First-principles data

| formula | symmetry | case | method | remark | work function Φ [eV] | observed |
|---|---|---|---|---|---|---|
| monoclinic BaSrCuO3 (100) | No. 12 | 19.5 Å slab | DFT-PBE | doubtful | 1.98 | - |
| trigonal Mo3CrN4 (10-10) | No. 164 | 12.3 Å slab | DFT-r2SCAN | doubtful | 4.81 | - |
| monoclinic ordered Sc0.8Al0.2N (100) | No. 12 | 4.5 Å slab | DFT-PBE | - | 3.50 | - |
| orthorhombic PdNi (100) | No. 59 | 5.4 Å slab | DFT-PBE | - | 4.66 | - |
| NiAuSn2 | P-3m1 | (11-20) surface, 8.3 Å film | DFT-PBE | - | 4.49 | - |
| HfN | P63/mmc | (10-10) surface, 8.1 Å film | DFT (LDA) | - | 3.31 | HfN (Fm-3m): work function 3.7 eV |
| hexagonal MoP (11-20) | No. 187 | 6.4 Å slab | DFT-PBEsol | - | 4.63 | - |
| orthorhombic LiAuAsCl (010) | No. 59 | 9.5 Å slab | DFT-PBEsol | - | 4.66 | - |
| TiCrSb2 | - | (10-10)-oriented film, ca. 14 Å thick, outermost antimony exchanged for bismuth | DFT-PBEsol | - | 4.62 | - |
| monoclinic Mo4Re (100) | No. 12 | 12.7 Å slab | DFT-PBEsol | - | 4.16 | - |
| MnP-type CrP (001) | - | 5.9 Å slab | DFT-PBE | doubtful | 4.84 | - |
| PdAu | - | (110) film, about 10 Å thick ({100} on the underlying cubic axes), with Ag for the outermost Au | r2SCAN+SOC | - | 4.75 | - |
| CuTe | - | Se_Te in a sheet, 1 of 16 replaced | DFT-PBEsol | - | 4.48 | - |
| Al2Cu | - | (100)-oriented film, ca. 9 Å thick, outermost aluminum exchanged for iridium | DFT-PBEsol | - | 5.12 | - |
| CuNi3Sn2 | - | (001)-oriented film, ~13 Å thick ({001} of the parent tetragonal lattice), outermost Sn replaced by In | DFT (LDA) | - | 4.42 | - |
| BaSn5 | P6/mmm | (11-20) surface, 5.3 Å film | DFT-r2SCAN | - | 3.46 | - |
| bcc Fe (111) | No. 229 | 6.5 Å slab | DFT-PBEsol | - | 4.01 | work function 4.81 eV ((111) face) |
| NbSSe | - | P_Se in a sheet, 1 of 12 replaced | DFT-PBE | doubtful | 5.72 | - |
| CoFe | - | (110)-oriented film, ca. 10 Å thick, outermost iron exchanged for palladium | DFT-r2SCAN | - | 4.91 | - |
| Ti3CN2 | P-3m1 | (10-10) surface, 10.4 Å film | DFT-PBE | - | 3.81 | - |
| ordered Hf0.5Ti0.5Si | - | (100)-oriented film, film thickness ~7 Å, plane indexed on the ordered lattice, Nb replacing the outermost Ti atoms | HSE03 | doubtful: this k-mesh is coarse for a metal | 3.86 | - |
| TiVO4 | Cmmm | (100) surface, 12.8 Å film | DFT-PBEsol | - | 5.55 | - |
| tetragonal NiCu2 (001) | No. 139 | 15.8 Å slab | DFT-PBEsol | - | 4.76 | - |
| Nb2W2MoS10 | - | Se_S (site 4 of 5) in a sheet, 1 of 20 replaced | DFT-PBEsol | doubtful | 5.79 | - |